Computed values

1. BaZrS3 (barium zirconium sulfide) in P63/mmc: HSEsol theoretical minimum direct band gap 0.634 eV [measured: BaZrS3 (distorted perovskite, Pnma): band gap = 1.83 eV (powder, diffuse reflectance and transmittance)]
2. Hf3ZrO8 in Pmm2, at 2 GPa: GGA-PBEsol volume per atom 10.9 Å³/atom
3. ZnTe (zinc telluride) in P63mc: PET-OMat-S (machine-learned potential) volume per atom 29.5 Å³/atom [measured: ZnTe (F-43m): volume = 28.22 Å³/atom (diffraction)]
4. RbFeZr2O6 in Amm2: GGA-PBEsol (remark: not the ground state) volume per atom 14.1 Å³/atom
5. SrBiNO2 in I4/mcm, at 7.5 GPa: AM05 (remark: doubtful) density of states within about 0.2 eV of the Fermi energy 0.313 states/eV per atom
6. PdNiSi2 in P4mm, at 1.5 GPa: GGA-PBE theoretical band gap Eg 0.00 eV
7. Zr8Al2C3N3 in P-3m1: LDA density of states within about 0.4 eV of the Fermi energy 0.388 states/eV per atom
8. Pd2Ni2SiGe3 in Pm, -1.5% uniaxial strain along [100]: r²SCAN volume per atom 14.4 Å³/atom
9. titania-II, -1.5% uniaxial strain along [001], other dimensions held: SevenNet-l3i5+D3(BJ) (machine-learned potential) (remark: without LO-TO splitting) highest-frequency Γ mode without LO–TO splitting 800 1/cm [measured: unstrained TiO2 (rutile, P42/mnm): highest zone-centre phonon = 826 cm⁻¹ (Raman)]
10. TeMoO6 in P4/mmm: GGA-PBE volume per atom 13.8 Å³/atom
11. Pb3ZrSn2O9 in Pmm2: GGA-PBEsol unit-cell parameter a 4.096 angstrom, b-axis length 12.24 angstrom, length of lattice vector c 4.174 angstrom, density ρ 8.684 g/cm^3, average nearest-neighbour interatomic distance 2.130 angstrom
12. NiFe in R-3m, +1% biaxial strain in the (0001) plane: EAM (force field) strain energy Es 2.253 meV/atom, mean in-plane normal stress in the tension-positive convention 3.120 GPa